Calculated properties

[GGA-PBEsol] NiPtCoFe (space group Pmmm, No. 47), ε_biax = +1% in the (001) plane: N(E) within ~0.2 eV of EF = 0.771 states/eV per atom, spin polarization P close to the Fermi level = -43.66 %, maximum local spin moment = 2.861 μ_B, strain energy per atom = 2.439 meV atom⁻¹, average in-plane stress (tensile positive) = 3.253 GPa
[N12] Zr2WHfC4 (space group R-3m, No. 166): average volume per atom = 11.6 Å³ per atom
[PET-OMat-S (machine-learned potential)] Tl2CaAs2 (space group P63/mmc, No. 194): stiffness matrix element C44 = 15.76 GPa, Hill-averaged Poisson ratio = 0.269, polycrystalline longitudinal sound velocity = 3.008 km s⁻¹, polycrystalline transverse sound velocity = 1.690 km s⁻¹, Debye temperature from elastic wave velocities = 181.2 K
[GAM] Hg5Pb3Te8 (space group P3m1, No. 156): calculated band gap = 0.00 eV
[GAM] In2Si2O7 (space group Fd-3m), -1% biaxial strain in the (001) plane: electron effective mass = 0.28 mₑ
[HSE] CuAg (space group P4/mmm, No. 123) (remark: doubtful: it includes the strain energy of another functional's geometry): ΔEf = 0.08 eV per atom
[DD-PBE0] C3H7PO2 (space group P-1, No. 2): calculated band gap = 7.62 eV
[LDA] Cu3Co (space group Cmmm, No. 65): orbital moment of the most magnetic element = 0.086 μ_B, Hill-averaged Poisson ratio = 0.330, polycrystalline longitudinal sound velocity = 5.656 km s⁻¹, polycrystalline transverse sound velocity = 2.848 km s⁻¹, Debye temperature from elastic wave velocities = 432.3 K
[mBEEF] RuMoCa2O6 (space group C2/m, No. 12): N(E) within ~0.2 eV of EF = 0.510 states/eV per atom
[HSE] uranium dibismuthide (space group P4/nmm, No. 129) (remark: not the ground state): magnetization M = 0.70 Bohr magnetons per atom
[PET-OMAD-S (machine-learned potential)] Al5In3N7P (space group P3m1, No. 156): lowest optical-branch frequency at the BZ center (negative for an imaginary mode) = 39.32 1/cm
[GGA-PBEsol] TaSi4C5 (space group P3m1): N(E) within ~0.2 eV of EF = 0.282 states/eV per atom
[EAM (force field)] Fe9PdPt2 (space group P4/mmm, No. 123), -1% axial strain in the [001] direction: strain energy per atom = 0.006 meV atom⁻¹, uniaxial stress (tension positive) = 0.017 GPa
[GGA-PBEsol] TlGaFe6 (space group P4/mmm, No. 123), ε_biax = +0.75% in the (001) plane: average volume per atom = 12.7 Å³ per atom
[SCAN+rVV10] PdS2Br6 (space group P-1) (remark: doubtful): electron effective mass = 0.81 mₑ
[r2SCAN+SOC] AlZn3La12 (space group P4/mmm, No. 123): ΔEf = -0.12 eV per atom
[r²SCAN] GaAlV6 (space group P-4m2, No. 115): N(E) within ~0.4 eV of EF = 1.196 states/eV per atom, spin polarization P close to the Fermi level = -13.01 %, maximum local spin moment = 0.725 μ_B
[AM05] Zn6Fe (space group Fm-3m, No. 225), magnetic ordering: ferromagnetic (remark: doubtful): spin polarization P close to the Fermi level = 19.96 %
[r²SCAN] AlRu2Lu3 (space group P4/mmm, No. 123), ε_biax = -2.4% in the (001) plane: calculated band gap = 0.00 eV
[GGA-PBEsol] hcp cobalt metal: magnetization M = 1.55 Bohr magnetons per atom [measured: saturation moment per atom 1.72 μB (single crystal, Magnetization curves down to 2.4 K)]
[PBE0@PBE] B2NSb, two-dimensional (2D) nanosheet, +2.25% in-plane biaxial strain: E_vac − E_VBM = 5.33 eV
[optB88-vdW] sodium lanthanum titanate (space group R3, No. 146): ΔEf = -3.43 eV per atom
[GFN1-xTB (tight binding)] GaAl2P2As (space group I4mm, No. 107): average volume per atom = 17.4 Å³ per atom
[PET-OMat-S (machine-learned potential)] Ag2CuRbSe2 (space group C2/m, No. 12): average volume per atom = 31.6 Å³ per atom